Simulation summary

Ni₃PtO₆ (R3); BLYP+U; largest on-site spin moment 1.796 μB
Tl₂MoNaF₆ (Fm3̄m), (111) biaxial strain, ε = +1%; r2SCAN; largest on-site spin moment 1.969 μB; E(ε) − E(0) 0.656 meV/atom; mean in-plane normal stress in the tension-positive convention 0.656 GPa
nickel tungsten oxide (NiWO₄) (P2/c), (010) biaxial strain, ε = +1.5%; r2SCAN+rVV10 (remark: not the ground state); largest on-site spin moment 1.679 μB; E(ε) − E(0) 4.360 meV/atom; mean in-plane normal stress in the tension-positive convention 4.365 GPa [measured: NiWO4 (P2/c): ordered moment = 2.25 μB (for Ni, by neutron diffraction, on a single crystal)]
TiMo₂S₃Se₃ (R3), lattice parameters set to Zr₂TiS₃Se₃ values; r2SCAN; largest on-site spin moment 1.616 μB
Mn3V2O8 (P-1); r2SCAN+rVV10; largest on-site spin moment 4.223 μB [measured: Mn3V2O8 (Cmce): ordered moment = 4 μB (for Mn, 3.04 K, neutron powder diffraction)]
Mn₂SrBa₂O₈ (R3̄m); optB88-vdW+U; largest on-site spin moment 1.846 μB
BaMn2Bi2 (I4/mmm), at 0.5 GPa; r2SCAN; largest on-site spin moment 4.367 μB [measured: BaMn2Bi2 (ThCr2Si2-type, I4/mmm) at ambient pressure: ordered moment = 3.83 μB (single crystal, for Mn, 4 K, single-crystal neutron diffraction)]
CuNiGe3O8 (Cm), -0.75% biaxial strain in the (100) plane; HISS; largest on-site spin moment 1.759 μB; E(ε) − E(0) 1.773 meV/atom; mean in-plane normal stress in the tension-positive convention -3.775 GPa
VWO5 (P4/n); PBEsol; largest on-site spin moment 1.030 μB
Pb₃Mn₂Se₂Te₃ (R3m); HSE06 (remark: not the ground state); largest on-site spin moment 4.726 μB
CrNa₂OCl₅ (Cm); vdW-DF-cx; largest on-site spin moment 1.066 μB
CdMnCl₂ (C2/m); HISS; largest on-site spin moment 4.639 μB
FeCaSrBaO₅ (Imm2); PBEsol+SOC (remark: doubtful: the k-mesh, or the interpolation on it, may be too coarse); largest on-site spin moment 2.356 μB
Cd2Mn2SeTe3 (P3m1); HSE06 (remark: not the ground state); largest on-site spin moment 4.554 μB
RbCrF6 (R-3); r2SCAN; largest on-site spin moment 0.906 μB
MnS2 (R-3m); HSE06; largest on-site spin moment 3.386 μB [measured: MnS2 (pyrite, Pa-3): ordered moment = 5 μB (for Mn)]